{"formula": "(001)-oriented AuAsTe surface", "sg": "C2/m", "case": "13.1 Å film", "xc": "PET-OMAD-S (machine-learned potential)", "specific surface energy [J m⁻²]": 0.21}
{"formula": "(100)-oriented SrY₄Se₅ surface", "sg": "C2/m", "case": "11.8 Å film", "xc": "r2SCAN+SOC", "remark": "doubtful: it includes the strain energy of another functional's geometry", "specific surface energy [J m⁻²]": 0.95}
{"formula": "(101)-oriented MgPd₅Ag₄ surface", "sg": "P4/mmm", "case": "6.2 Å film", "xc": "PBEsol", "work function Φ [eV]": 4.54}
{"formula": "MoIr", "sg": "P4/mmm", "xc": "MACE-MPA-0 (machine-learned potential)", "mean atomic volume [Å³/atom]": 15.0, "experimental value": "MoIr (Pmma): volume 14.64 Å³/atom (diffraction)"}
{"formula": "CdHg2SeTe2", "sg": "Imm2", "case": "neutral Te vacancy (next to 2 Cd and 2 Hg), 30-atom cell, from the pure elements", "xc": "PET-MAD-S 1.6 (machine-learned potential)", "formation enthalpy [eV]": 1.86}
{"formula": "(101̄1)-oriented SrAg₂Te₂ surface", "sg": "P3̄m1", "case": "14.2 Å film", "xc": "PBEsol", "calculated lowest direct band-gap energy E_dir [eV]": 1.056}
{"formula": "GeSeTe", "sg": "C2/m", "case": "two-dimensional crystal, 2 layers", "xc": "rVV10", "calculated energy gap [eV]": 0.00}
{"formula": "Cu₂Ga₂Se₃Te", "sg": "C2", "xc": "HSE06", "calculated maximum gap around the Fermi energy [eV]": 1.328, "calculated energy separation between the highest filled and lowest empty states [eV]": 1.328}
{"formula": "TaW₃Mo₂N₆", "sg": "P3m1", "xc": "PBEsol", "near-Fermi-level density of states (DOS, window half-width ≈ 0.4 eV) [states/eV per atom]": 0.664}
{"formula": "Sn3Se2S4", "sg": "P-1", "case": "sheet, 2 layers", "xc": "rev-vdW-DF2", "ionization energy [eV]": 6.58}
{"formula": "Hf2ZrCN2", "sg": "Immm", "case": "(010) surface, 11.4 Å film", "xc": "PBEsol", "specific surface energy [J m⁻²]": 1.76}
{"formula": "PbS", "sg": "P6₃/mmc", "xc": "r²SCAN", "mean atomic volume [Å³/atom]": 27.0, "experimental value": "PbS (Fm-3m): volume 25.86 Å³/atom (120 K, diffraction)"}
{"formula": "YNi₂Zn₄", "case": "thin film exposing the (100) face, about 10 Å thick (on the ordered crystal's own axes), with Hg for the outermost Zn", "xc": "r²SCAN", "remark": "doubtful", "near-Fermi-level density of states (DOS, window half-width ≈ 0.2 eV) [states/eV per atom]": 0.602}
{"formula": "(001)-oriented Zr₂Ti₂N₃ surface", "sg": "C2/m", "case": "5.1 Å film", "xc": "MACE-MPA-0 (machine-learned potential)", "specific surface energy [J m⁻²]": 1.83}
{"formula": "Mg2Ga2S5", "sg": "P-3m1", "case": "sheet, 1 layer", "xc": "HSE06+D3", "calculated lowest direct band-gap energy E_dir [eV]": 2.569, "hole effective mass (harmonic mean over directions) [m₀]": 0.579}
{"formula": "Zr₂Pd₄ZnAl", "sg": "P3̄m1", "case": "neutral zirconium on the aluminum site, 72-atom cell", "xc": "r²SCAN", "average outward breathing displacement of the defect's nearest neighbours [Å]": 0.056, "maximum host-atom displacement [Å]": 0.088}